Simulation summary

Cu (copper) in Fm-3m by rev-vdW-DF2 → volume 11.7 Å³/atom [experimental value: volume = 11.81 Å³/atom (diffraction)]
ZrCl3 (zirconium trichloride) in P63/mcm by rev-vdW-DF2 (remark: has imaginary modes; open d shells are described poorly without a U) → volume 26.5 Å³/atom [experimental value: ZrCl3 (C2/m): volume = 40.84 Å³/atom (diffraction)]
Ni4B3 in Pnma by rev-vdW-DF2 → volume 8.3 Å³/atom [experimental value: volume = 8.36 Å³/atom (diffraction)]
D88 Zr5Si3 by rev-vdW-DF2 → volume 19.1 Å³/atom [experimental value: volume = 18.71 Å³/atom (diffraction)]
gamma′-Cu3Al by rev-vdW-DF2 → volume 12.3 Å³/atom
fcc Ir in Fm-3m by rev-vdW-DF2 → volume 14.4 Å³/atom [experimental value: volume = 14.15 Å³/atom (diffraction)]
AlBr3 (aluminum bromide) in P21/c by rev-vdW-DF2 → volume 33.2 Å³/atom [experimental value: volume = 33.86 Å³/atom (diffraction)]
Ta3B2 in P4/mbm by rev-vdW-DF2 → volume 12.6 Å³/atom
MoP4 (molybdenum tetraphosphide) in C2/c by rev-vdW-DF2 → volume 16.4 Å³/atom